DFT results

DFT (PBEsol) gives the (100) surface plane of monoclinic Hf5In2 (No. 12) (t_film = 18.9 Å) a surface energy γ of 2.00 J/m^2.

BEEF-vdW predicts that Sn on the In site (SnIn) in rhombohedral Pd4In3 (No. 148) (1 of 12 replaced) (remark: doubtful: it includes the strain energy of another functional's geometry) has an energy of substitution of 0.00 eV.

rSCAN predicts that a nanosheet of indium monoselenide (remark: doubtful) has a harmonic mean of the directional hole effective masses of 3.800 mₑ.

r2SCAN+rVV10 predicts that neutral C in an interstitial position (C(i)) in orthorhombic Mo2CrIr5 (No. 38) (32-site supercell) has a D(E) averaged from about 0.4 eV below to about 0.4 eV above EF of 0.636 states/eV per atom.

DFT (PBEsol) gives the (110) surface plane of tetragonal La2YNi (No. 99) (t_film = 4.9 Å) a calculated band-gap energy of 0.00 eV.

Experiment gives La2O3 (C-form, Ia-3) an optical gap of 5.6 eV (film, onset of strong absorption, UV absorption edge). HSE06 hybrid DFT gives hexagonal lanthana (No. 164) a calculated minimum direct band gap of 5.404 eV.

r2SCAN meta-GGA gives Al substituting for Ga in Sc5Ga2Te (Fmmm) (1 in 8) a D(E) averaged from about 0.4 eV below to about 0.4 eV above EF of 1.063 states/eV per atom.

TM predicts that a neutral C vacancy (VC) (site 2 of 3) in rhombohedral Hf4MoC5 (No. 166) (30-site supercell) has a D(E) averaged from about 0.4 eV below to about 0.4 eV above EF of 0.292 states/eV per atom.

HSE06 hybrid DFT predicts that a sheet of NaSnBr3 (Cmc21) (2 layers) has a calculated band-gap energy of 3.05 eV.

GFN1-xTB (tight binding) predicts that a nanosheet of NbMoSe4 has a D(E) averaged from about 0.4 eV below to about 0.4 eV above EF of 0.704 states/eV per atom.

HSE06 hybrid DFT gives tetragonal LaPdZnGe2 (No. 119) a D(E) averaged from about 0.4 eV below to about 0.4 eV above EF of 0.202 states/eV per atom.

r2SCAN+D3(BJ)-ATM predicts that tetragonal Ca2Au3InGa4 (No. 115) has a D(E) averaged from about 0.4 eV below to about 0.4 eV above EF of 0.394 states/eV per atom.

As measured, BaMoO4 (I41/a) has an optical gap of 4.43 eV (at an unstated temperature, by optical absorption, on a single crystal). RS-DDH gives P on the O site (PO) in tetragonal barium molybdate (No. 141) (1 of 32 replaced) a calculated largest energy gap near the Fermi level of 2.897 eV, a calculated occupied-unoccupied gap of 2.897 eV, a cell spin magnetic moment of 1 Bohr magnetons and a largest single-site spin moment (m_max) of 0.422 Bohr magnetons.

DFT (PBEsol) gives tetragonal Ca4Al5NiO13 (No. 112) (pair arrangement: intermediate) (remark: doubtful: the cell, or its vacuum, may be too small for this result) a pair interaction energy (negative = attractive) of 0.015 eV.

HSE06 hybrid DFT gives Sc2HfIn (P4/mmm) a D(E) averaged from about 0.2 eV below to about 0.2 eV above EF of 0.735 states/eV per atom and a Fermi velocity averaged over the Fermi surface of 4.005 10⁵ m/s.

WC predicts that the (11-20) surface plane of trigonal Cd2HgS3 (No. 156) (t_film = 8.3 Å) has a calculated band-gap energy of 1.23 eV.